Calculated properties

With DFT (LDA), we obtain for orthorhombic HfNiGe (Pnma) a D(E) averaged from about 0.4 eV below to about 0.4 eV above E_F of 0.384 states/eV per atom.
Calculations on tetragonal CuRh₃ (P4/mmm) with DFT (LDA) (remark: doubtful: it includes the strain energy of another functional's geometry) yield a ΔH_f of 0.06 eV per atom.
Calculations on cubic Mg₂Si (+2% uniaxial strain along [111]) with DFT (r2SCAN) yield a lowest zone-center optical phonon frequency (negative if imaginary) of 258.2 cm⁻¹.
With SCAN, we obtain for tetragonal ScPtPd₂ (P4/mmm) (at 10 GPa) a D(E) averaged from about 0.2 eV below to about 0.2 eV above E_F of 0.711 states/eV per atom and an average v_F of 3.840 10⁵ m/s.
With HISS, we obtain for orthorhombic TaW₃ (Immm) a D(E) averaged from about 0.2 eV below to about 0.2 eV above E_F of 0.282 states/eV per atom, an average v_F of 8.318 10⁵ m/s, a Voigt–Reuss–Hill shear modulus of 131.8 GPa, a Young's modulus (Voigt–Reuss–Hill average) of 346.5 GPa, a ν_VRH of 0.314 and a polycrystalline longitudinal sound velocity of 5.087 km s⁻¹.
Calculations on trigonal HfZr₄Se₁₀ (P3̄m1) (+1% uniaxial strain along [11-20]) with r2SCAN+rVV10 yield an energy difference ΔE with respect to the unstrained lattice of 0.877 meV atom⁻¹ and a uniaxial stress (tension positive) of 1.094 GPa.
As measured, Bi2OS2 (P4/nmm) has an optical gap of 0.99 eV (from a Tauc plot that assumes a direct transition, at an unstated temperature, by diffuse reflectance, on a powder). With r2SCAN+D3(BJ), we obtain for tetragonal Bi₂OS₂ (P4/nmm) (+4.5% shear strain between [001] and [100]) a computed band gap of 1.03 eV.
With BLYP, we obtain for cubic AlNbO₄ (F4̄3m) a V/N of 24.5 Å³/atom.
Calculations on orthorhombic CsAg₂F₃ (Immm) with hybrid DFT (HSE06) yield a ΔH_f of -1.63 eV per atom.
With hybrid DFT (HSE06), we obtain for orthorhombic TiSi₃O₈ (Pmmm) a computed band gap of 2.71 eV.
Calculations on monoclinic InGaS₂ (P2₁/m) with DFT (PBEsol) (remark: doubtful) yield a mean electronic dielectric constant ε_∞ of 8.103 and an orientationally averaged refractive index in the long-wavelength limit of 2.847.
With DFT (r2SCAN), we obtain for AgNi2AlO4 (I-42m) (on the lattice of AgZn2AlO4) (remark: doubtful: the run may have ended in a false, metastable or unconverged electronic or spin state) a lowest zone-center optical phonon frequency (negative if imaginary) of -1347 cm⁻¹.
Calculations on monoclinic Cu₄Hg₂SiGeS₈ (Pm) (-0.5% uniaxial strain along [100]) with DFT (r2SCAN) yield a lowest zone-center optical phonon frequency (negative if imaginary) of 32.25 cm⁻¹.
Calculations on WS2 (P63mc) with DFT (LDA) yield a D(E) averaged from about 0.2 eV below to about 0.2 eV above E_F of 0.394 states/eV per atom.
With DFT (PBEsol), we obtain for tetragonal B₂NP (P4̄m2) (at 2 GPa) a lowest zone-center optical phonon frequency (negative if imaginary) of 400.6 cm⁻¹.
With DFT (PBEsol), we obtain for tetragonal Cd₄HgS₅ (I4̄m2) (remark: doubtful) a mean electronic dielectric constant ε_∞ of 7.369, an average lattice thermal conductivity at 300 K of 3.105 W m-1 K-1, a phonon thermal conductivity κ_ph in the plane normal to c at 300 K of 3.665 W m-1 K-1, an average lattice thermal conductivity of the isotopically pure crystal at 300 K of 3.182 W m-1 K-1 and an orientationally averaged refractive index in the long-wavelength limit of 2.715.
Calculations on orthorhombic Y₂ScAlN₄ (Pmmm) with r2SCAN+SOC (remark: doubtful) yield a CBM effective mass of 0.28 m0.
Calculations on cubic Nb₂CrMn (Fm3̄m) (+2% uniaxial strain along [001]) with DFT (LDA) yield a D(E) averaged from about 0.2 eV below to about 0.2 eV above E_F of 0.796 states/eV per atom, an average v_F of 4.015 10⁵ m/s, an energy difference ΔE with respect to the unstrained lattice of 6.101 meV atom⁻¹ and a uniaxial stress (tension positive) of 7.093 GPa.
Calculations on trigonal TiSnPtS₆ (P3m1) with HSE06+D3(BJ) yield a V/N of 19.2 Å³/atom.
With DFT (PBEsol), we obtain for Ru2CuAl3 (Cmmm) (at 5 GPa) (remark: without LO-TO splitting) a highest optical phonon frequency at Γ of 408 cm⁻¹.
With MACE-MPA-0 (machine-learned potential), we obtain for monoclinic Ti₄CN₂O (P2/m) (remark: without LO-TO splitting) a highest optical phonon frequency at Γ of 624 cm⁻¹.
Calculations on trigonal LaSnSbO₆ (P312) with PET-MAD-S 1.6 (machine-learned potential) yield a c44 of 61.81 GPa, a ν_VRH of 0.305, a polycrystalline longitudinal sound velocity of 5.885 km s⁻¹, a transverse wave speed c_T in a polycrystalline solid of 3.117 km s⁻¹ and a Debye characteristic temperature from elastic data of 427.2 K.
With DFT (PBEsol), we obtain for trigonal ScGaCu₂O₄ (P3̄m1) (1 + 1 superlattice) a CBM effective mass of 0.47 m0.
Experiment gives Cu2GeTe3 (phase not stated) a formation enthalpy of -92 kJ/mol, or -0.159 eV/atom (298 K, EMF). With hybrid DFT (HSE06), we obtain for Cu2GeTe3 (Imm2) (remark: doubtful: it includes the strain energy of another functional's geometry) a ΔH_f of -0.19 eV per atom.